When zinc-blende CdSe (F-43m) is calculated with DFT-PBEsol, the cell volume per atom is 28.0 Å^3/atom. Experimentally, CdSe (P63mc) has a volume of 28.05 Å³/atom (diffraction).
When Y2TaNbO8 (C2) is calculated with DFT-PBEsol, the cell volume per atom is 12.1 Å^3/atom.